First-principles data

WNi4Cu in F-43m by MACE-MPA-0 (machine-learned potential) → bulk modulus 260 GPa
CsLiCuAgBr4 in C2, No. 5 by HSE06 hybrid DFT → mean distance from Cu to its 3 nearest neighbours 2.463 Å, mean distance from Ag to its 3 nearest neighbours 2.625 Å
HfPd6In in P4/mmm, No. 123 by rMS-RPBEl → volume 15.8 Å³ per atom
SrMgAg2 in R-3m, No. 166 by BEEF-vdW → energy of formation -0.26 eV per atom
anhydrite II (CaSO4) by HSE06+BSE → binding energy of the lowest direct exciton 1.523 eV, energy of the lowest bright exciton 7.281 eV, refractive index at 589 nm with excitons 1.709 [experiment: refractive index = 1.575 (anhydrite, at 589 nm, single listed index)]
BaSrMg in F-43m, No. 216 by GGA-PBEsol (remark: without LO-TO splitting) → top optical phonon 151 cm⁻¹
TiTa3 in Immm, at 8 GPa by GGA-PBEsol → density of states within about 0.2 eV of the Fermi level 1.554 states/eV per atom, mean Fermi velocity 3.598 10⁵ m/s
Fe2PtPd in P4/mmm, No. 123, +1.6% equibiaxial strain in (001) by vdW-DF → density of states within about 0.2 eV of the Fermi level 0.747 states/eV per atom, mean Fermi velocity 3.977 10⁵ m/s, spin polarisation near the Fermi level -61.71 %, largest spin moment on one atom 2.967 μB
Li3Nb2VCo3Al3 in Imm2, No. 44 by GGA-PBEsol (remark: doubtful) → hole mass (harmonic mean over directions) 0.372 m_e
scheelite-type CaMoO4 in I41/a, +3% biaxial strain in the (110) plane, other dimensions held by DD-RSH-CAM → computed band gap 6.57 eV [experiment: unstrained CaMoO4 (I41/a): band gap = 3.87 eV (powder, optical band gap)]
Pt3In in Cmmm, No. 65 by HISS (remark: doubtful: it includes the strain energy of another functional's geometry) → energy relative to the Pm-3m structure 96.78 meV/atom
ScZrNi4Ga2 in P-6m2, No. 187, in the unit cell of LaZrNi4Ga2 by GGA-PBEsol → resistivity from phonons at 300 K (in the basal plane) 24.96 μΩ cm, resistivity from phonons at 300 K (along c) 75.06 μΩ cm, electron-phonon coupling constant λ 0.446, electrons' mean free path at 300 K 4.056 nm
Cd4SnSe5 in I4/mmm, -1% uniaxial strain along [110] by HSE06 hybrid DFT → volume 23.7 Å³ per atom
AlPS4 in I222 by PBEsol on HSE06 bands + SOC → electron mobility at 300 K (mean over directions) 40.56 cm²/(V s), hole mobility at 300 K (mean over directions) 19.86 cm²/(V s)
Sr2Zn3 in Immm, No. 71 by GGA-PBEsol → bulk modulus 32 GPa
MnRuPdAl in F-43m, No. 216, in the unit cell of MnRuNiAl by HSE06 hybrid DFT → computed band gap 0.00 eV
GeNb3C3Sn in Pmm2 by HSE12s → density of states within about 0.2 eV of the Fermi level 0.384 states/eV per atom
In4NP3 in R3m, No. 160, +2% equibiaxial strain in (0001) by HSE06 hybrid DFT (remark: doubtful: the average over energy may be far from the value at the Fermi level itself, and can even change the other way) → density of states within about 0.2 eV of the Fermi level 0.030 states/eV per atom
CsKRb2Mg4Bi4 in I4mm, No. 107, in the unit cell of CsKRb2Mg4Sb4 by vdW-DF2 → computed smallest direct gap 0.366 eV
Ba2MgAlBO6 in R3m, No. 160 by r2SCAN meta-GGA → hole mass (harmonic mean over directions) 1.340 m_e, highest zone-centre vibration of the computed cell 1159 cm⁻¹
Co2Ir in P-6m2, No. 187 by r2SCAN meta-GGA (remark: not the ground state; doubtful) → volume 12.3 Å³ per atom
Zn3CdSe4 in P-43m, No. 215 by r2SCAN meta-GGA → energy of mixing from ZnSe and CdSe in the F-43m structure 14.39 meV/atom
Cd5SSe4 in I-4m2, No. 119 by HSE03 → computed smallest direct gap 1.405 eV
Fe8In in I4/mmm, No. 139 by DFT-LDA → density of states within about 0.2 eV of the Fermi level 1.007 states/eV per atom, spin polarisation near the Fermi level -23.04 %, largest spin moment on one atom 2.386 μB